Compound & Symmetry & System & Theory & Remark & Result & experiment \\
\hline
Ag2LiRhH6 & P-3m1 & - & r²SCAN+D3(BJ)-ATM & - & low-frequency dielectric constant 10.6 & - \\
Sc4FeRu3 & #229 & - & DFT (PBEsol) & - & density ρ 7.107 g/cm3; mean nearest-neighbor separation 2.734 angstrom; lattice parameter a 6.315 angstrom; average distance from Fe to its 8 nearest neighbors 2.734 angstrom; average distance from Ru to its 8 nearest neighbors 2.734 angstrom & - \\
Ga2TeS & P63mc & - & HSE06+D3 & - & mean atomic volume 26.7 A^3/atom & - \\
ordered Cd0.5Zn0.5SnAs2 & #82 & - & DFT (PBEsol) & - & formation energy -0.11 eV/atom & - \\
MnIr & #65 & - & PBEsol+SOC & not the ground state & N(E) within ~0.2 eV of E_F 1.096 states/eV per atom; maximum local spin moment 1.378 μ_B; largest orbital moment magnitude on any atom 0.049 μ_B & - \\
Ga4NP2Sb & #156 & +2% uniaxial strain along [1-100], other dimensions held & r2SCAN meta-GGA & - & wavenumber of the lowest-lying optical phonon at the Brillouin zone centre (negative if imaginary) 47.71 cm-1 & - \\
ordered Cs0.5Rb0.5AuTeSe2 & #5 & +0.5% uniaxial strain along [100] & r2SCAN meta-GGA & - & lattice parameter a 6.942 angstrom; b lattice parameter 12.89 angstrom; cell parameter along the c axis 7.883 angstrom; density ρ 5.726 g/cm3; mean nearest-neighbor separation 2.684 angstrom; min. Rb–1NN distance 3.531 angstrom & - \\
ordered AlTe0.25S0.75 & #8 & - & AFQMC & - & cohesive energy of the solid 4.110 eV/atom & - \\
Ba2SrV2O8 & R-3m & - & PET-MAD-S 1.6 (machine-learned potential) & - & C44 31.95 GPa; ω_max(Γ) of the simulation cell 880.1 cm-1; Poisson's ratio (Voigt–Reuss–Hill average) 0.322; longitudinal acoustic velocity (polycrystalline average) 4.986 km s⁻¹; transverse elastic wave velocity in the polycrystal 2.557 km s⁻¹; Debye temperature Θ_D from the average sound velocity 342.9 K & - \\
CuCd2As2O8 & P-1 & - & PBEsol+DMFT & - & computed electronic band gap 3.59 eV & - \\
VMoF6 & #148 & +0.75% uniaxial strain along [11-20] & HSE06 hybrid DFT & - & mean ε_trans -0.086 % & - \\
K2CdO2 & #139 & - & DFT (PBEsol) & doubtful & directionally averaged hole effective mass (harmonic mean) 2.259 mₑ & - \\
SnSi2Ge3 & #8 & +2% biaxial strain in the (001) plane, other dimensions held & LC-ωPBE & - & computed electronic band gap 4.74 eV & - \\
ZrPtPd2 & P4/mmm & - & DFT (PBEsol) & - & wavenumber of the lowest-lying optical phonon at the Brillouin zone centre (negative if imaginary) 132.0 cm-1 & - \\
HfZr4Zn3 & P4/mmm & - & PET-OMat-S (machine-learned potential) & - & C44 70.04 GPa; Poisson's ratio (Voigt–Reuss–Hill average) 0.326; longitudinal acoustic velocity (polycrystalline average) 4.471 km s⁻¹; transverse elastic wave velocity in the polycrystal 2.272 km s⁻¹; Debye temperature Θ_D from the average sound velocity 280.4 K & - \\
Al6GaP4As3 & #160 & - & DFT-LDA & doubtful: it includes the strain energy of another functional's geometry & formation energy -0.54 eV/atom & - \\
ZrTaAlC & P-6m2 & - & revTPSS & - & formation energy -0.69 eV/atom & - \\
Cu3Si2 & #166 & +2.25% shear strain between [0001] and [1-100] & DFT (PBEsol) & - & computed electronic band gap 0.00 eV & - \\
Ta3TiW4 & #65 & - & optB88-vdW & - & N(E) within ~0.2 eV of E_F 1.024 states/eV per atom & - \\
BZO & #167 & - & HSE06 hybrid DFT & - & computed electronic band gap 4.82 eV & BaZrO3 (perovskite, Pm-3m): band gap = 5.0 eV (powder, optical spectroscopy) \\
Ir4Se3SF4 & #160 & - & rVV10 & - & C33 52.94 GPa; C44 8.70 GPa; ω_max(Γ) of the simulation cell 396.1 cm-1; excess enthalpy over a mechanical mixture of R3m IrSF and R3m IrSeF 0.194 meV/atom; Poisson's ratio (Voigt–Reuss–Hill average) 0.323 & - \\
MnIr2Al3 & #123 & - & r2SCAN meta-GGA & doubtful & modulus of rigidity (Hill average) 108.5 GPa; Young's modulus (Voigt–Reuss–Hill average) 267.6 GPa; C11 352.4 GPa; C12 81.93 GPa; C13 122.0 GPa; C33 191.6 GPa & - \\
Sr2PdPtBi2 & #7 & - & r²SCAN+D3(BJ)-ATM & - & formation energy -0.84 eV/atom & - \\
Hf2Se4I3Br & P1 & - & r²SCAN+D3(BJ) & - & formation energy -1.17 eV/atom & - \\
ordered LiTa0.5Nb0.5O3 & #1 & - & r²SCAN+D3(BJ) & - & ω_max(Γ) of the simulation cell 795.4 cm-1; excess enthalpy over a mechanical mixture of P-1 LiTaO3 and P-1 LiNbO3 0.797 meV/atom & - \\
Sr4MnCuO6 & #12 & - & DFT (PBEsol) & - & longitudinal acoustic velocity (polycrystalline average) 5.415 km s⁻¹; transverse elastic wave velocity in the polycrystal 2.985 km s⁻¹; Debye temperature Θ_D from the average sound velocity 407.6 K & - \\
Cd2Mg2HgZnS6 & Cm & - & DFT (PBEsol) & - & longitudinal acoustic velocity (polycrystalline average) 4.447 km s⁻¹; transverse elastic wave velocity in the polycrystal 2.074 km s⁻¹; Debye temperature Θ_D from the average sound velocity 244.2 K & - \\
Hf4Cr & I4/m & - & HSE06 hybrid DFT & - & C33 242.5 GPa; C44 38.44 GPa; Poisson's ratio (Voigt–Reuss–Hill average) 0.301; longitudinal acoustic velocity (polycrystalline average) 3.816 km s⁻¹; transverse elastic wave velocity in the polycrystal 2.034 km s⁻¹; Debye temperature Θ_D from the average sound velocity 247.0 K & - \\
ordered ZnSe0.5S0.25Te0.25 & #121 & - & MACE-MPA-0+D3(BJ) (machine-learned potential) & - & C44 38.92 GPa; ω_max(Γ) of the simulation cell 295.0 cm-1; excess enthalpy over a mechanical mixture of I-42m Zn4Se3Te and I-42m Zn4S3Te -7.053 meV/atom; Poisson's ratio (Voigt–Reuss–Hill average) 0.321; longitudinal acoustic velocity (polycrystalline average) 4.333 km s⁻¹; transverse elastic wave velocity in the polycrystal 2.227 km s⁻¹ & - \\
wurtzite-stannite MgCu2SiSe4 & - & -1.2% uniaxial strain along [010] & DFT (PBEsol) & - & computed electronic band gap 0.89 eV & - \\
B1 aluminium phosphide & - & - & HISS & - & computed electronic band gap 0.00 eV & AlP (F-43m): band gap = 2.45 eV (300 K, indirect) \\
MgBePN3 & #8 & - & HSE06+BSE & - & real part of the complex refractive index at 589 nm with excitonic effects 2.148 & - \\